[PET-OMAD-S (machine-learned potential)] ordered Cs0.5K0.5Br [R-3m], 2 GPa: shear modulus (Hill average) = 7.73 GPa, Young's modulus (Hill average) = 20.82 GPa, elastic constant C11 = 31.88 GPa, elastic constant C12 = 13.08 GPa, elastic constant C13 = 21.72 GPa, elastic constant C33 = 30.27 GPa
[PBE] SiO2 [I41/amd], -2.4% [100] uniaxial strain: lattice constant c = 8.614 Å, density = 3.807 g/cm³, mean distance to the nearest neighbour = 1.765 Å, shortest distance from Si to its first shell of neighbours = 1.762 Å, longest distance from Si to its first shell of neighbours = 1.804 Å, mean transverse strain = 0.635 % [lab value: unstrained SiO2 (amorphous, fused quartz fiber): density = 2.2 g/cm³]
[PBEsol] Ag2PbGeTe4 [Ama2]: computed band gap = 0.27 eV
[PBE] GeZrN2 [P-6m2] (remark: without LO-TO splitting): highest zone-center phonon = 550 cm-1
[TPSS] hcp Zn, +2% [0001] uniaxial strain (remark: doubtful): mean Fermi velocity = 14.57 10⁵ m/s
[PBE] L10 NiFe [P4/mmm], -0.75% uniaxial strain along [001]: volume = 11.3 Å³/atom [lab value: unstrained NiFe (P4/mmm): volume = 11.49 Å³/atom (diffraction)]
[PBE] LaScO3 [C2/m], at 12 GPa: lattice constant a = 12.81 Å, lattice constant b = 3.697 Å, lattice constant c = 6.232 Å, density = 5.857 g/cm³, mean distance to the nearest neighbour = 2.144 Å, shortest distance from O to its first shell of neighbours = 1.955 Å [lab value: LaScO3 (perovskite, Pnma) at ambient pressure: density = 5.786 g/cm³ (from unit-cell volume)]
[PBE+U] EuRuSi [Pnma]: lattice constant a = 7.537 Å, lattice constant b = 4.429 Å, lattice constant c = 6.897 Å